| formula | space group | case | theory | remark | result | experiment |
|---|---|---|---|---|---|---|
| Hf4FeC3 | P63/mmc | - | r²SCAN | - | bulk elastic modulus 170 GPa | - |
| orthorhombic InTi3N3 | No. 59 | - | r²SCAN | - | magnetization M 0.00 Bohr magnetons per atom | - |
| KCuS | Pnma | - | r²SCAN+rVV10 | - | magnetization M 0.00 Bohr magnetons per atom | - |
| CuZrSbO5 | Cc | - | r²SCAN+rVV10 | - | average volume per atom 11.5 Å^3/atom | - |
| Mo9Ge | P-4m2 | - | r²SCAN | - | ρ 10.00 g/cc; energy relative to competing phases 79 meV per atom; cohesive energy (E_coh) 5.44 eV atom⁻¹; density of states at the Fermi level 0.56 per eV per atom | - |
| rhombohedral TaCo3B2 | No. 166 | - | r²SCAN | - | ρ 11.02 g/cc; energy relative to competing phases 15 meV per atom; cohesive energy (E_coh) 6.16 eV atom⁻¹; density of states at the Fermi level 0.30 per eV per atom | - |
| trigonal ScGa2N3 | No. 156 | spin-restricted | r²SCAN | - | average volume per atom 10.1 Å^3/atom | - |
| monoclinic Sr2ErRuO6 | No. 14 | (11-3) facet | r²SCAN | perhaps lowered by a distortion | γ_surf 1.32 J/m² | - |
| monoclinic Hf2VN4 | No. 12 | - | r²SCAN+rVV10 | - | magnetization M 0.00 Bohr magnetons per atom | - |
| SrSc2SiO6 | C2 | - | r²SCAN | - | formation energy -3.49 eV atom⁻¹ | - |
| trigonal BiNbSb2Te6 | No. 164 | - | r²SCAN+rVV10 | - | average volume per atom 31.3 Å^3/atom | - |
| orthorhombic Ga2S3 | No. 44 | spin-restricted | r²SCAN+rVV10 | - | ρ 3.66 g/cc; cohesive energy (E_coh) 3.87 eV atom⁻¹ | Ga2S3 (Cc): density 3.75 g/cm³, cohesive energy 3.92 eV per atom (heats of formation) |
| orthorhombic CuIn3Si2 | No. 29 | - | r²SCAN | - | average volume per atom 21.8 Å^3/atom | - |
| trigonal Ag2Se | No. 164 | - | r²SCAN+D4 | - | average volume per atom 21.0 Å^3/atom | Ag2Se (P212121): volume 19.86 Å³/atom (290 K, diffraction) |
| monoclinic ZrV2S5 | No. 11 | - | r²SCAN+rVV10 | - | ρ 3.78 g/cc; energy relative to competing phases 56 meV per atom; cohesive energy (E_coh) 5.31 eV atom⁻¹; density of states at the Fermi level 0.25 per eV per atom | - |
| monoclinic CrZn3P4 | No. 7 | - | r²SCAN+rVV10 | - | maximum local moment m_max 3.02 Bohr magnetons; net magnetization 0.00 T; ferromagnetic stabilization energy relative to the lowest competing magnetic order -73 meV per magnetic atom | - |
| Al4O5 | P21/c | no spin | r²SCAN | - | average volume per atom 9.8 Å^3/atom | - |
| Mn3InAl5 | P4/nmm | - | r²SCAN | the magnetic order is undecided | magnetization M 0.33 Bohr magnetons per atom | - |
| tetragonal FeO2 | No. 122 | - | r²SCAN+U | - | maximum local moment m_max 2.98 Bohr magnetons; net magnetization 0.00 T; ferromagnetic stabilization energy relative to the lowest competing magnetic order -148 meV per magnetic atom | - |
| CoPd2Te2 | C2 | - | GGA-PBEsol | - | G 24 GPa; Young's modulus (Y) 67 GPa | - |
| monoclinic Cr12O17 | No. 5 | - | r²SCAN+U | - | maximum local moment m_max 2.51 Bohr magnetons; net magnetization 0.00 T; ferromagnetic stabilization energy relative to the lowest competing magnetic order -65 meV per magnetic atom | - |
| hexagonal LaCoNiIr3 | No. 187 | (10-10) facet | r²SCAN | - | γ_surf 2.07 J/m² | - |
| monoclinic Cu2CoScO5 | No. 12 | - | r²SCAN+U | - | ρ 5.21 g/cc; energy relative to competing phases 79 meV per atom | - |
| monoclinic ScSbN | No. 11 | - | r²SCAN+rVV10 | - | average volume per atom 17.8 Å^3/atom | - |
| monoclinic CuMg9O10 | No. 12 | - | r²SCAN+U | - | formation energy -2.80 eV atom⁻¹ | - |
| monoclinic Ga2TaO5 | No. 7 | - | r²SCAN | - | ρ 7.06 g/cc; energy relative to competing phases 29 meV per atom; cohesive energy (E_coh) 5.91 eV atom⁻¹ | - |
| rhombohedral Mn2GeTaSe6 | No. 148 | - | r²SCAN+rVV10 | - | magnetization M 0.00 Bohr magnetons per atom | - |
| P4S3 | R3m | - | r²SCAN+rVV10 | - | average volume per atom 24.1 Å^3/atom | P4S3 (Pnma): volume 24.29 Å³/atom (diffraction) |
| tetragonal CaCoCH | No. 131 | - | r²SCAN | - | maximum local moment m_max 0.82 Bohr magnetons; net magnetization 0.00 T; absolute DOS spin polarization at E_F 0.00 %; ferromagnetic stabilization energy relative to the lowest competing magnetic order -23 meV per magnetic atom | - |
| Sr3MnO5 | P4cc | - | r²SCAN+U | - | average volume per atom 15.4 Å^3/atom | - |
| PbSnO4 | P2/c | - | r²SCAN | - | ρ 8.43 g/cc; cohesive energy (E_coh) 4.27 eV atom⁻¹ | - |
| monoclinic Pt2WO5 | No. 6 | - | r²SCAN | - | ρ 9.77 g/cc; energy relative to competing phases 90 meV per atom; cohesive energy (E_coh) 5.51 eV atom⁻¹; density of states at the Fermi level 0.33 per eV per atom | - |